First-principles data

- rhombohedral GeSb2SeTe3 (R3m, No. 160): PET-MAD-S 1.6 (machine-learned potential) (remark: without LO-TO splitting) highest zone-center phonon frequency 161 cm-1
- cubic ZrTi (Pm-3m, No. 221), pressure: 5 GPa: DFT (PBE) (remark: without LO-TO splitting) highest zone-center phonon frequency 210 cm-1
- monoclinic MgSiO3 (C2/m, No. 12): MACE-MPA-0 (machine-learned potential) (remark: without LO-TO splitting) highest zone-center phonon frequency 995 cm-1; vs observed: MgSiO3 (R-3): highest zone-centre phonon = 802 cm⁻¹ (powder, 293 K, Raman spectroscopy)
- cubic Cs3AlF6 (Fm-3m, No. 225): DFT (r2SCAN) (remark: without LO-TO splitting) highest zone-center phonon frequency 565 cm-1
- SnHf3Se8 (P-4): PET-MAD-S 1.6 (machine-learned potential) (remark: without LO-TO splitting) highest zone-center phonon frequency 246 cm-1
- orthorhombic KScSn2O6 (Amm2, No. 38): MACE-MPA-0 (machine-learned potential) (remark: without LO-TO splitting) highest zone-center phonon frequency 733 cm-1
- zinc-blende ZnS, +1% uniaxial deformation along [111]: DFT (PBEsol) (remark: without LO-TO splitting) highest zone-center phonon frequency 279 cm-1; vs observed: unstrained ZnS (F-43m): highest zone-centre phonon = 277.5 cm⁻¹ (16 K, Raman scattering)
- trigonal ScInN2 (P3m1, No. 156): SevenNet-0 (machine-learned potential) (remark: without LO-TO splitting) highest zone-center phonon frequency 552 cm-1
- cubic Ni2AgSn (F-43m, No. 216): MACE-MPA-0 (machine-learned potential) (remark: without LO-TO splitting) highest zone-center phonon frequency 178 cm-1
- trigonal CuZnS2 (P3m1, No. 156), +1% equibiaxial strain in (0001): DFT (PBEsol) (remark: without LO-TO splitting) highest zone-center phonon frequency 325 cm-1
- half-Heusler ScPtSb (F-43m): DFT (PBEsol) (remark: without LO-TO splitting) highest zone-center phonon frequency 228 cm-1
- rhombohedral ZnGeN2 (R3m, No. 160), pressure: 5 GPa: DFT (PBEsol) (remark: without LO-TO splitting) highest zone-center phonon frequency 791 cm-1; vs observed: ZnGeN2 (Pna21) at ambient pressure: highest zone-centre phonon = 785.9 cm⁻¹ (single crystal, polarized micro-Raman)
- tetragonal Sn2BiNbO6 (P4/mmm, No. 123): MACE-MPA-0 (machine-learned potential) (remark: without LO-TO splitting) highest zone-center phonon frequency 725 cm-1
- SnSe, nanosheet: PET-OMat-S (machine-learned potential) (remark: without LO-TO splitting) highest zone-center phonon frequency 194 cm-1
- B2 LiHg, +1.5% uniaxial deformation along [110]: DFT (PBEsol) (remark: without LO-TO splitting) highest zone-center phonon frequency 282 cm-1
- trigonal BAlN2 (P3m1, No. 156): DFT (PBE) (remark: without LO-TO splitting) highest zone-center phonon frequency 1003 cm-1
- vacancy-ordered double perovskite Cs2TeBr6: DFT (PBEsol) (remark: without LO-TO splitting) highest zone-center phonon frequency 197 cm-1
- tetragonal MgPbO2 (P4mm, No. 99): vdW-DF-cx (remark: without LO-TO splitting) highest zone-center phonon frequency 535 cm-1
- orthorhombic PbHg4Se5 (Imm2, No. 44): MACE-MPA-0 (machine-learned potential) (remark: without LO-TO splitting) highest zone-center phonon frequency 151 cm-1
- rhombohedral ScGaO3 (R3c, No. 161), fixed InGaO3 cell: PET-OMAD-S (machine-learned potential) (remark: without LO-TO splitting) highest zone-center phonon frequency 595 cm-1
- hexagonal BP (P-6m2, No. 187), +1% equibiaxial strain in (0001): DFT-LDA (remark: without LO-TO splitting) highest zone-center phonon frequency 956 cm-1; vs observed: unstrained BP (zinc blende, F-43m): highest zone-centre phonon = 794 cm⁻¹ (300 K, Raman scattering)
- NbSe2, nanosheet: PET-MAD-S 1.6 (machine-learned potential) (remark: without LO-TO splitting) highest zone-center phonon frequency 302 cm-1
- trigonal Al4Te2SeS (P3m1, No. 156): SevenNet-0+D3(BJ) (machine-learned potential) (remark: without LO-TO splitting) highest zone-center phonon frequency 448 cm-1
- half-Heusler MgCuSb (F-43m), -0.75% biaxial strain in the (001) plane: PET-MAD-S 1.6 (machine-learned potential) (remark: without LO-TO splitting) highest zone-center phonon frequency 219 cm-1
- rock-salt TiN (Fm-3m, No. 225), -1.5% equibiaxial strain in (001): GFN1-xTB (tight binding) (remark: without LO-TO splitting) highest zone-center phonon frequency 323 cm-1
- TiSnSe4, sheet, -1.5% biaxial strain in its plane: PET-OMat-S (machine-learned potential) (remark: without LO-TO splitting) highest zone-center phonon frequency 276 cm-1
- rock-salt ScN (Fm-3m), -1% biaxial strain in the (001) plane: DFT (PBE) (remark: without LO-TO splitting) highest zone-center phonon frequency 317 cm-1; vs observed: ScN (Fm-3m): highest zone-centre phonon = 340.7 cm⁻¹ (film, spectroscopic ellipsometry)
- rhombohedral FeAu4 (R-3m, No. 166): EAM (force field) (remark: without LO-TO splitting) highest zone-center phonon frequency 203 cm-1
- cubic BaZrO3 (Pm-3m, No. 221), +3% equibiaxial strain in (001): rigid-ion Morse (force field) (remark: without LO-TO splitting) highest zone-center phonon frequency 867 cm-1; vs observed: unstrained BaZrO3 (cubic perovskite, Pm-3m): highest zone-centre phonon = 520 cm⁻¹ (ceramic, IR spectroscopy)
- willemite-II Si3N4 (I-43d, No. 220), +1% uniaxial deformation along [111]: PET-OMAD-S (machine-learned potential) (remark: without LO-TO splitting) highest zone-center phonon frequency 905 cm-1; vs observed: unstrained Si3N4 (P63/m): highest zone-centre phonon = 1047 cm⁻¹ (Raman)
- rhombohedral Ag2Ge2O3 (R-3m, No. 166), pressure: 1.5 GPa: DFT (PBEsol) (remark: without LO-TO splitting) highest zone-center phonon frequency 656 cm-1
- Li2TaPO6 (P4/m): SevenNet-l3i5 (machine-learned potential) (remark: without LO-TO splitting) highest zone-center phonon frequency 919 cm-1